Computed values

Formula & Symmetry & Case & experiment & Functional & Remark & Result \\
\hline
W3SnS7Se & P3m1 & - & - & HSE06@PBE & - & calculated energy band gap 0.53 eV \\
ZrTiN2 & P2/m & +1.2% uniaxial strain along [001] & - & PBEsol & - & DOS near EF (about ±0.4 eV) 0.375 states/eV per atom; elastic strain energy 1.730 meV per atom; σ_uniaxial (tensile > 0) 4.443 GPa \\
WN2 & P63/mmc & +2.4% uniaxial strain along [0001] & unstrained WN2 (R-3m): volume 13.18 Å³/atom (diffraction) & PET-OMat-S (machine-learned potential) & - & V/N 9.8 A^3/atom \\
Sn3SeTe2 & C2/m & - & - & r2SCAN & - & V/N 30.6 A^3/atom \\
SnO2 & P3121 & - & - & PBE & doubtful & harmonic average of the effective mass of holes over crystal directions 7.085 m0 \\
BiVO4 & P-4m2 & at 10 GPa & - & WC & doubtful: it relaxed to a cell whose proportions differ from the given one's by over 8% & total density of states (TDOS) at EF 0.549 states/eV per atom \\
simple cubic Bi & Pm-3m & - & Bi (R-3m): bulk modulus 31.5 GPa (300 K) & PBE+D3(BJ) & - & bulk modulus B 52 GPa \\
rock-salt ZrN & - & -0.75% uniaxial strain along [001] & - & PBEsol & - & softest optical mode frequency at q = 0 (negative if unstable) 497.1 cm⁻¹ \\
Sr3GeS & P3m1 & - & - & MACE-MPA-0 (machine-learned potential) & - & C11 32.39 GPa; C12 33.94 GPa; C13 1.36 GPa; C33 28.29 GPa; C44 -40.18 GPa \\
ScTaPd6 & P4/mmm & +4.5% uniaxial strain along [001], other dimensions held & - & PBEsol & - & average nearest-neighbor distance 2.774 Å; shortest Sc–X distance (X in the first shell) 2.774 Å; d_max from Sc to its first coordination shell 2.897 Å \\
Al3GaO6 & R3 & +2% biaxial strain in the (0001) plane & - & PET-OMat-S (machine-learned potential) & - & V/N 9.3 A^3/atom \\
Zn2InAl3O8 & R-3m & - & - & WC & doubtful: it includes the strain energy of another functional's geometry & formation enthalpy -2.36 eV per atom \\
Ti2Al3C4 & P63/mmc & - & - & MACE-MPA-0 (machine-learned potential) & - & bulk modulus B 219 GPa \\
ZrHfSe4 & P-4m2 & - & - & PW91 & - & calculated energy band gap 0.30 eV \\
Fe3Pt6Ni2Ag & C2/m & +2.4% biaxial strain in the (010) plane & - & PBE & - & DOS near EF (about ±0.4 eV) 0.939 states/eV per atom; spin polarisation near the Fermi level -51.97 %; largest on-site spin moment 3.238 Bohr magnetons; elastic strain energy 17.07 meV per atom; half-trace of the in-plane stress tensor (compression negative) 7.849 GPa \\
KSc2AgO4 & C2/m & -1.5% uniaxial strain along [100] & - & PBEsol & - & V/N 13.0 A^3/atom \\